DFT results

Formula; Symmetry; System; experiment; Method; Remark; Theoretical smallest direct gap [eV]
ZrPtSe₂Te₂; -; free-standing 2D crystal, in-plane εxx = εyy = +3%; -; HSE06@PBE; -; 1.232
HfSi₃O₈; C2/m, No. 12; -; -; DFT-PBEsol; -; 3.388
PbSi₄C₇; P-6, No. 174; under 2 GPa; -; GLLB-SC; -; 1.070
In₂Ga₅AlP₈; P3m1, No. 156; -; -; RPBE; -; 0.879
CsPbBr₂Cl; P4/mmm, No. 123; (100)-plane biaxial strain: +0.8%; unstrained CsPbBr2Cl (alloy, Pnma): band gap = 2.59 eV; rSCAN; -; 2.035
Y₂Se₂Te; I-4m2, No. 119; -; -; GW (G0W0 from PBE); -; 1.603
SnC; P6₃mc, No. 186; -; -; HSE06@PBE; -; 1.694
Mg₃Se₂Te; P3m1, No. 156; +1.5% biaxial strain in (0001), no Poisson relaxation; -; DFT-HSE06; -; 2.535
Ga2AlPAs2; I-4m2; +1% biaxial strain in the (001) plane; -; HSE06@PBE; -; 1.673
Cd₄CCl₄; I4/mmm, No. 139; -; -; DFT-PBE; -; 1.010
wurtzite AlN; -; (10-10)-plane biaxial strain: -0.8%; unstrained AlN (hexagonal, P63mc): band gap = 6.0 eV; GW (G0W0 from PBE); -; 6.189
K₂PtC₂; P-3m1, No. 164; (11-20)-plane biaxial strain: +4.5%; -; GW (G0W0 from PBE); -; 1.894
Na₂PtO₃; Fddd, No. 70; -3% biaxial strain in (001), no Poisson relaxation; -; HSE06@PBE; -; 3.462
YAl₃O₆; R3, No. 146; -; -; HSE06@PBE; -; 6.935
Ga₂AlB₃N₆; P-6, No. 174; -; -; PBEsol+D3(BJ); -; 2.584
AgBiO₂; P4mm, No. 99; -; -; PBE0@PBE; doubtful: the step to a band edge, which was taken from another method's bands, may not hold here; 2.314